Calculated properties

| Crystal | Symmetry | Case | Functional | Remark | Result | measured |
|---|---|---|---|---|---|---|
| cubic SrTiO3 | Pm-3m | +1.5% biaxial strain in the (001) plane | GW (G0W0@PBE) | - | calculated band gap 3.08 eV | unstrained SrTiO3 (perovskite, Pm-3m): band gap = 3.25 eV (indirect) |
| trigonal MgZnSe$_{2}$ | P3m1, #156 | - | SevenNet-l3i5+D3(BJ) (machine-learned potential) | without LO-TO splitting | highest zone-center phonon 290 cm-1 | - |
| rhombohedral LaFeO$_{3}$ | R-3c, #167 | - | DFT (PBEsol) | - | density of states within about 0.2 eV of the Fermi level 0.546 states/eV per atom; spin polarisation near the Fermi level -63.89 %; largest spin moment on one atom 2.548 μB | LaFeO3 (orthorhombic perovskite, Pnma): ordered moment = 4.6 μB (for Fe) |
| trigonal HfSSe | P3m1, #156 | - | HSE06@PBE | - | calculated smallest direct gap 1.908 eV | - |
| tetragonal NaGaSeTe | P4mm, #99 | - | PET-OMat-S (machine-learned potential) | - | formation energy -0.35 eV/atom | - |
| orthorhombic SnGe | Pmma, #51 | - | PBE+D3 | without LO-TO splitting | highest zone-center phonon 222 cm-1 | - |
| beta-LiGaO$_{2}$ | - | under biaxial strain of -0.5% in the (010) plane | PET-OMat-S (machine-learned potential) | - | energy relative to the unstrained cell 0.277 meV/atom; mean in-plane stress, positive in tension -0.794 GPa | - |
| cubic GaAlO$_{3}$ | Pm-3m, #221 | same cell size and shape as InAlO$_{3}$ | DFT (PBE) | - | density of states within about 0.2 eV of the Fermi level 0.470 states/eV per atom | - |